Simulation summary

formula, space group, case, functional, remark, result, observed
Ni3CdGe4O8, #6, -, DFT-PBE, not the ground state, average distance from the Ni site to its first coordination shell 2.009 Å, -
Hf2Co12P7, #174, -, SevenNet-0 (machine-learned potential), -, "single-crystal elastic constant C44 68.16 GPa; isotropic Poisson ratio (VRH) 0.378; speed of sound (longitudinal, polycrystalline) 5.836 km/s; polycrystalline shear wave velocity 2.584 km/s; elastic Debye temperature θ_D 383.7 K", -
TiMo2Co2Si3, #63, at 6 GPa, PET-MAD-S 1.6 (machine-learned potential), -, volume 13 A^3/atom, -
Ta3Te4, P63/m, -, DFT (r2SCAN), -, density of states within about 0.4 eV of the Fermi energy 0.344 states/eV per atom, -
In5Ga2P4As3, #160, -, GFN1-xTB (tight binding), without LO-TO splitting, highest Γ-point phonon frequency 365 cm⁻¹, -
Ca3VCAs2, P-6m2, -, MACE-MPA-0 (machine-learned potential), -, volume 22 A^3/atom, -
CuMnMo2O8, #2, -, DFT (r2SCAN), -, magnetic moment per atom 0.3 μ_B/atom, -
AgIn2Au, Cmmm, -, DFT (LDA), -, crystal density 11.03 g cm⁻³; mean distance to the closest neighbouring atom 2.770 Å; cell parameter a 2.988 Å; b 5.762 Å; lattice parameter c 9.345 Å; average nearest-neighbor distance at the 10-coordinate Au site 3.003 Å, -
zincblende cadmium telluride, -, -, PET-MAD-S 1.6 (machine-learned potential), -, volume 35 A^3/atom, volume 34.01 Å³/atom (diffraction)
ZnSiN2, R3m, -, PBE+D3(BJ), without LO-TO splitting, highest Γ-point phonon frequency 1007 cm⁻¹, -
Sc2InN3, #164, -, DFT-PBEsol, -, volume 12 A^3/atom, -
Au3In3N2P2, P4mm, -, DFT-PBEsol, -, volume 19 A^3/atom, -